First-principles data

lithium azide (C2/m) by r²SCAN => computed E_gap 4.14 eV
SnSr2Se5 (P2_12_12) by r2SCAN+D3 => cell volume per atom 26.9 Å³/atom; vs lab value: volume 26.99 Å³/atom (293 K, diffraction)
cubic sodium sulfide by AM05 => lattice parameter along the a axis 6.552 Å; vs lab value: a = 6.539 Å (antifluorite)
Ag2GeS3 (Cmc2_1) by SCAN => cell volume per atom 22.2 Å³/atom; vs lab value: volume 22.06 Å³/atom (diffraction)
cubic calcium zirconate by r2SCAN+rVV10 => computed min. direct gap 4.22 eV
delta-yttrium sulfide (P2_1/m) by revPBE+D3 => computed min. direct gap 1.45 eV; vs lab value: band gap 2.58 eV (monoclinic)
chalcopyrite ZnSnAs2 (I-42d) by SCAN => enthalpy of formation -0.20 eV per atom; vs lab value: formation enthalpy -58.6 kJ/mol
cubic silicon pyrophosphate (Pa-3) by r2SCAN0 => cell volume per atom 11.1 Å³/atom; vs lab value: SiP2O7 (P21/c): volume 11.01 Å³/atom (diffraction)